Formula, Space group, Case, Theory, Volume [Å³/atom], measured
NaBiNb2O6, "P4/mmm, no. 123", at a pressure of 10 GPa, SevenNet-0 (machine-learned potential), 12.6, -
SnGe6Si, Cm, -1.5% biaxial strain in the (001) plane, GGA-PBEsol, 23.4, -
La2ScBiO6, "P4/mmm, no. 123", at a pressure of 3 GPa, GGA-PBEsol, 14.6, -
Cu15Al4, "P4/mmm, no. 123", (001) in-plane biaxial strain of +4.5%, DFT-LDA, 11.9, -
LiCa2Tl, "Fm-3m, no. 225", -, MACE-MPA-0 (machine-learned potential), 28.9, -
Ag3Cu3Sn2, "Pmm2, no. 25", (001) in-plane biaxial strain of +1%, MACE-MPA-0 (machine-learned potential), 17.2, -
rock-salt LaS, "Fm-3m, no. 225", -, r2SCAN meta-GGA, 25.4, volume = 24.24 Å³/atom (diffraction)
Sb6AlP4As3, "R3m, no. 160", -, WC, 29.8, -
PbGe9, "Imm2, no. 44", -, SevenNet-l3i5 (machine-learned potential), 25.4, -
ZnSnO2, "Pmm2, no. 25", at a pressure of 6 GPa, PET-MAD-S 1.6+D3(BJ) (machine-learned potential), 13.9, -
RuNiGeSi, "P4mm, no. 99", -, LAK, 12.9, -
Pb3SnTe4, "P4/mmm, no. 123", (001) in-plane biaxial strain of -2.4%, GFN1-xTB (tight binding), 27.4, -
Nb2Se5, I4/mmm, -, GGA-PBE, 40.2, -
antifluorite Li2O, -, -, r2SCAN meta-GGA, 8.0, volume = 8.26 Å³/atom (diffraction)
K2NiF4-type Sr2MnO4, -, +1% [110] uniaxial strain, GGA-PBEsol, 12.6, unstrained Sr2MnO4 (I4/mmm): volume = 12.80 Å³/atom (diffraction)
WO2F, "P4/mmm, no. 123", -, DFT-LDA, 14.1, -